Calculated properties

| Formula | Symmetry | Case | Functional | Remark | Result | observed |
|---|---|---|---|---|---|---|
| monoclinic Ga2Al3NP4 | Cm, #8 | (100) plane strained biaxially by -1.5% | DFT-PBEsol | - | V/N 17.6 Å^3/atom | - |
| 2H-ZnS | - | wurtzite-type initial configuration | DFT-r2SCAN | without LO-TO splitting | top zone-centre optical mode 340 cm^-1 | ZnS (F-43m): highest zone-centre phonon 278 cm⁻¹ (at 16 K, by Raman scattering) |
| hexagonal Pd2TiNiGe2 | P-6m2, #187 | - | PET-OMat-S (machine-learned potential) | - | E_form -0.35 eV/atom | - |
| MnFe4Co5 | P2/m | - | MEAM (force field) | - | incompressibility 208 GPa | - |
| monoclinic PtPdSi2 | P21/m, #11 | (001) plane strained biaxially by -3% | DFT-PBEsol | - | lattice parameter a 5.378 Å; unit-cell parameter b 3.444 Å; cell parameter along the c axis 6.173 Å; mass density 10.39 g/cm3; avg. NN distance rNN 2.406 Å; distance from silicon to the closest atom in its first coordination shell 2.396 Å | - |
| hexagonal TiReSe4 | P-6m2, #187 | at a pressure of 1.5 GPa | PBE+D3(BJ) | - | net magnetization 0.07 μ_B/atom | - |
| trigonal Zn3SSeTe | P3m1, #156 | - | DFT-PBE | - | incompressibility 54 GPa | - |
| trigonal Sc2Ge2Te5 | P-3m1, #164 | (11-20) plane strained biaxially by -0.5% | GLLB-SC | - | computed VBM–CBM gap 1.21 eV | - |
| trigonal Hf4ZrSe10 | P-3m1, #164 | (0001) plane strained biaxially by -1.2% | optB88-vdW | doubtful: the gap is so narrow that the bands may be crossed or inverted | computed VBM–CBM gap 0.10 eV | - |
| tetragonal BaSrHf2O6 | P4/mmm, #123 | (001) plane strained biaxially by +1.5% | DFT-PBEsol | - | computed Eg^dir 3.731 eV | - |
| HgBr2 | - | sheet | DFT-PBEsol | - | electron band mass 0.52 m₀ | - |
| monoclinic Mg2SiGeO6 | Cm, #8 | - | rigid-ion Morse (force field) | - | V/N 9.9 Å^3/atom | - |
| orthorhombic Ge3SiO8 | Cmmm, #65 | (001) plane strained biaxially by +1.5% | DFT-r2SCAN | - | lattice parameter a 6.242 Å; unit-cell parameter b 6.262 Å; cell parameter along the c axis 5.610 Å; mass density 5.664 g/cm3; avg. NN distance rNN 1.832 Å; distance from germanium to the closest atom in its first coordination shell 1.866 Å | - |
| cubic Sr2TiNbO6 | Fm-3m, #225 | uniaxial strain ε = +1% along [110] | DFT-PBEsol | - | mass density 5.498 g/cm3; avg. NN distance rNN 2.133 Å; distance from niobium to the closest atom in its first coordination shell 1.990 Å; maximum distance from Nb to its first-shell neighbors 1.998 Å; avg. transverse strain εT -0.273 % | - |
| rhombohedral Li4NCl | R-3m, #166 | - | DFT-PBEsol | - | lowest optical-branch frequency at the BZ center (negative for an imaginary mode) 138.2 cm^-1; orientationally averaged electronic relative permittivity εr,∞ 4.109 | - |
| tetragonal Co3TeF12 | I4/mmm, #139 | - | PBE+U | - | V/N 16.0 Å^3/atom | - |
| monoclinic WP2 | - | uniaxial strain ε = +2% along [001] | DFT-PBE | - | computed VBM–CBM gap 0.00 eV | unstrained WP2 (Cmc21): band gap 0 eV (a metal, no gap) |
| tetragonal Sr2NbZrO6 | P4/mmm, #123 | - | DFT-PBEsol | - | mass density 5.581 g/cm3; avg. NN distance rNN 2.193 Å; lattice parameter a 4.074 Å; cell parameter along the c axis 8.164 Å; mean distance between the zirconium site and the 6 closest atoms 2.053 Å | - |
| orthorhombic NiSi | Pmmn, #59 | (001) plane strained biaxially by -0.75% | DFT-PBEsol | - | computed VBM–CBM gap 0.00 eV | unstrained NiSi (Pnma): band gap 0 eV (a metal, no gap) |
| trigonal In2Al3BN6 | P3m1, #156 | in the Ga2Al3BN6 lattice | revPBE | - | electron band mass 0.30 m₀ | - |
| tetragonal Sr8Rh2Co3 | P4mm, #99 | - | DFT-PBE | - | computed gap between occupied and unoccupied bands at the sampled k-points (may overestimate the band gap, reported as 0 below 0.1 eV) 0.00 eV | - |
| spinel CdGa2O4 | Fd-3m, #227 | - | SevenNet-0+D3(BJ) (machine-learned potential) | - | E_form -1.73 eV/atom | formation enthalpy -1355 kJ/mol, or -2.0064 eV/atom (298 K) |
| rutile GeO2 | - | - | DFT-r2SCAN | - | V/N 9.3 Å^3/atom | volume 9.20 Å³/atom (diffraction) |
| rhombohedral Hg3Zn2Se2Te3 | R3m, #160 | - | PET-OMAD-S (machine-learned potential) | - | elastic stiffness constant C44 13.83 GPa | - |